First-principles data

When the (110) face of zinc-blende GaP (film thickness 15.4 Å) is calculated with PBE, the VBM depth below vacuum is 5.35 eV. In experiments on it, the ionisation energy is 6.01 eV ((110) face).

We ran PET-OMat-S (machine-learned potential) on the (010) face of TaNbN$_{2}$ [Pmm2, no. 25] (film thickness 4.4 Å) and found that its surface energy per unit area is 2.63 J/m².

We ran PBE on the (111) face of Mg$_{3}$Cd [Pm$\bar{3}$m, no. 221] (film thickness 12.7 Å) (remark: doubtful: it includes the strain energy of another functional's geometry) and found that its surface energy per unit area is 0.51 J/m².

When a zirconium dopant on an yttrium site (ZrY) in RbYF$_{4}$ [R$\bar{3}$m, no. 166] (site fraction 1/4) is calculated with PBEsol (remark: doubtful), the maximum site-projected spin moment is 0.752 Bohr magnetons.

We ran PBE+D3(BJ) on a sheet of HfSSe [Cm] (1 layer) and found that its electron affinity (EA) is 5.01 eV.

When the (11$\bar{2}$0) face of Sn$_{2}$GeSeTe$_{2}$ [P3m1, no. 156] (film thickness 8.5 Å) is calculated with PBEsol, the electron affinity (EA) is 4.09 eV.

We ran MACE-MPA-0 (machine-learned potential) on rock-salt NaF [Fm$\bar{3}$m, no. 225] and found that its mean atomic volume is 13.3 Å³ per atom. In the lab, NaF (Fm-3m) shows a volume of 12.49 Å³/atom (341 K, diffraction).

When GaAlP$_{2}$ [R3m, no. 160] is calculated with PBE, the heat of formation is -0.53 eV/atom.

When the (11-20) surface of VTaC2 [R-3m] (4.6 Å film) is calculated with r2SCAN, the E$_{vac}$ − E$_{F}$ is 4.14 eV.

We ran r2SCAN on the (001) face of Ti$_{2}$CrN$_{3}$ [Immm, no. 71] (film thickness 17.5 Å) and found that its mean density of states in a window of roughly ±0.2 eV centred on E$_{F}$ is 0.320 states/eV per atom, its spin polarisation in the vicinity of the Fermi level is -7.74 % and its maximum site-projected spin moment is 2.554 Bohr magnetons.

We ran PBEsol on the (11$\bar{2}$0) face of LaAgF$_{4}$ [R$\bar{3}$m, no. 166] (film thickness 4.1 Å) and found that its surface energy per unit area is 0.34 J/m².

When CdMg$_{3}$SeTe$_{3}$ [Pmm2, no. 25] is calculated with PBEsol, the arithmetic mean of the Voigt and Reuss shear moduli is 12.67 GPa, the aggregate Young's modulus Y (VRH) is 34.38 GPa, the ν (Hill average) is 0.356, the speed of sound (longitudinal, polycrystalline) is 3.668 km s⁻¹, the polycrystalline shear wave velocity is 1.732 km s⁻¹ and the elastic-constant Debye temperature T$_{D}$ is 183.2 K.

We ran LDA on a tungsten dopant on a niobium site (WNb) in Zr$_{2}$NbC$_{2}$N [P$\bar{3}$m1, no. 164] (site fraction 1/4) and found that its substitution energy E$_{sub}$ is 1.18 eV.

We ran PBE on the (11$\bar{2}$0) face of Ge$_{5}$Si$_{2}$C$_{3}$ [R3m, no. 160] (film thickness 6.9 Å) and found that its average distance from each atom to its closest neighbor is 2.022 Å, its geometric slab thickness excluding atomic radii is 6.940 Å and its shortest nearest-neighbor distance is 1.827 Å.

We ran r²SCAN+D3(BJ) on In$_{4}$AlGa$_{3}$P$_{4}$As$_{4}$ [P1, no. 1] (remark: doubtful: it includes the strain energy of another functional's geometry) and found that its ΔE$_{mix}$ vs. I212121 InGaPAs and I212121 InAlPAs is 0.570 meV per atom.

When Pd2SiGe [Pmc21] is calculated with r2SCAN (remark: doubtful: it includes the strain energy of another functional's geometry), the heat of formation is -0.45 eV/atom.

We ran LDA on the (001) face of α-cristobalite SiO$_{2}$ [P4$_{1}$2$_{1}$2, no. 92] (film thickness 8.8 Å) and found that its electron affinity (EA) is 4.74 eV. As measured, SiO2 (amorphous) has an electron affinity of 0.9 eV (298 K).

When an oxygen dopant on a nitrogen site (ON) (site 3 of 4) in InGa$_{2}$N$_{3}$ [R3, no. 146] (8.33% O doping) is calculated with PBE, the theoretical maximum gap around the Fermi energy is 0.328 eV and the theoretical HOMO-LUMO energy gap ΔE$_{HL}$ is 0.000 eV.

We ran MACE-MPA-0+D3(BJ) (machine-learned potential) on InGa3Te2SeS [Cm] and found that its arithmetic mean of the Voigt and Reuss shear moduli is 14.17 GPa, its aggregate Young's modulus Y (VRH) is 36.29 GPa, its maximum zone-centre phonon frequency ω$_{max}$ of the modelled cell is 273.9 cm⁻¹, its ΔE$_{mix}$ vs. Cm In$_{4}$Te$_{2}$SeS and Cm Ga$_{4}$Te$_{2}$SeS is 20.99 meV per atom and its ν (Hill average) is 0.280.

We ran HSE06@PBE on an arsenic dopant on a selenium site (AsSe) in a sheet of GaSe (5.56% As doping) and found that its theoretical maximum gap around the Fermi energy is 1.527 eV, its theoretical HOMO-LUMO energy gap ΔE$_{HL}$ is 0.550 eV, its total spin moment per cell is 1 Bohr magnetons and its maximum site-projected spin moment is 0.165 Bohr magnetons.

We ran PBE on NiAgCu2Al2 [P4mm] and found that its heat of formation is -0.23 eV/atom.

When Ba$_{2}$HfPbO$_{6}$ [P4/mmm, no. 123] is calculated with PBEsol, the unit-cell edge length a is 4.217 Å, the lattice constant c is 8.410 Å, the density ρ is 8.397 g cm⁻³, the average distance from each atom to its closest neighbor is 2.260 Å and the mean Hf–neighbor distance (6 nearest neighbors) is 2.087 Å.

When a bromine dopant on a sulfur site (BrS) in a sheet of ZrS$_{2}$ (site fraction 1/24) is calculated with PBEsol (remark: doubtful), the theoretical maximum gap around the Fermi energy is 1.045 eV.

We ran PBE+D3(BJ) on ZrSnSe$_{4}$ [P2/m, no. 10] and found that its heat of formation is -0.80 eV/atom.